Simulation summary

DFT (r2SCAN) predicts that molybdenum cobalt phosphide (MoCoP2) (space group P63/mmc, hexagonal) has a shear modulus of 129.2 GPa and a modulus of elasticity in tension of 324 GPa. DFT (r2SCAN) predicts that α-NaFeO2-type SrHfN2 has a shear modulus of 123 GPa and a modulus of elasticity in tension of 297 GPa. r²SCAN+rVV10 gives K2HgTe2 (space group Ibam) a shear modulus of 6.7 GPa and a modulus of elasticity in tension of 18 GPa. DFT (r2SCAN) predicts that NaB2F7 (space group P1, triclinic) has a shear modulus of 5.1 GPa and a modulus of elasticity in tension of 13 GPa. Experimentally, CrB2 (P6/mmm) has a shear modulus of 175 GPa (single crystal, 300 K, rectangular parallelepiped resonance) and a Young's modulus of 540 GPa. DFT (r2SCAN) gives AlB2-type chromium diboride (space group P6/mmm, hexagonal) a shear modulus of 198.1 GPa and a modulus of elasticity in tension of 461 GPa. DFT (PBE) gives vanadium chromium carbide (V2CrC3) (space group P63/mmc, hexagonal) a shear modulus of 227 GPa and a modulus of elasticity in tension of 548 GPa. DFT (r2SCAN) predicts that ordered Mg0.25Zn0.75Rh (space group P4/mmm, tetragonal) has a shear modulus of 77 GPa and a modulus of elasticity in tension of 201 GPa. DFT (r2SCAN) gives Au2SnBi intermetallic (space group P-6m2, hexagonal) a shear modulus of 16 GPa and a modulus of elasticity in tension of 44 GPa. DFT (r2SCAN) gives molybdenum chromium silicide (Mo2CrSi6) (space group Fmmm, orthorhombic) a shear modulus of 189.7 GPa and a modulus of elasticity in tension of 440 GPa. DFT (r2SCAN) predicts that ZrAl3-type Pd3Tl (space group I4/mmm, tetragonal) has a shear modulus of 46 GPa and a modulus of elasticity in tension of 126 GPa. DFT (r2SCAN) predicts that CuPt-ordered InSb0.5As0.5 (space group R3m, rhombohedral) has a shear modulus of 25 GPa and a modulus of elasticity in tension of 63 GPa. DFT (r2SCAN) gives LiYb2ZnIn2 (space group P-6m2) a shear modulus of 28.5 GPa and a modulus of elasticity in tension of 70 GPa. DFT (PBE) gives praseodymium cobalt boride (Pr3Co11B4) (space group P6/mmm, hexagonal) a shear modulus of 74 GPa and a modulus of elasticity in tension of 193 GPa. DFT (r2SCAN) gives GdPdAuIn (space group R-3m) a shear modulus of 23 GPa and a modulus of elasticity in tension of 64 GPa. DFT (r2SCAN) gives cerium cadmium fluoride (CeCdF6) (space group P21/m, monoclinic) a shear modulus of 32 GPa and a modulus of elasticity in tension of 83 GPa. When BP (F-43m) is measured, the shear modulus is 136 GPa and the Young's modulus is 324 GPa. DFT (r2SCAN) predicts that BP (boron phosphide) (space group P-3m1, trigonal) has a shear modulus of 148.7 GPa and a modulus of elasticity in tension of 344 GPa. r²SCAN+rVV10 predicts that RbV2OTe2 (space group P4/mmm, tetragonal) has a shear modulus of 33 GPa and a modulus of elasticity in tension of 82 GPa. DFT (PBE) predicts that CaMg intermetallic (space group Pm-3m, cubic) (no spin) has a shear modulus of 13 GPa and a modulus of elasticity in tension of 33 GPa. DFT (r2SCAN) gives A15 V3As (space group Pm-3n, cubic) a shear modulus of 117 GPa and a modulus of elasticity in tension of 297 GPa. DFT (PBE) predicts that SmZn3 intermetallic (space group Pnma, orthorhombic) has a shear modulus of 33.7 GPa and a modulus of elasticity in tension of 87 GPa. DFT (r2SCAN) predicts that orthorhombic nickel germanide (space group Pnma, orthorhombic) has a shear modulus of 71 GPa and a modulus of elasticity in tension of 184 GPa. DFT (r2SCAN) gives Sr2AlSbO6 (space group Fm-3m, cubic) a shear modulus of 118 GPa and a modulus of elasticity in tension of 290 GPa. DFT (PBE) predicts that terbium hafnium boride (Tb2HfB6) (space group P6/mmm, hexagonal) has a shear modulus of 176.1 GPa and a modulus of elasticity in tension of 403 GPa. r²SCAN+rVV10 gives CaBi2XeO4 (space group P4/mmm) a shear modulus of 20.7 GPa and a modulus of elasticity in tension of 51 GPa.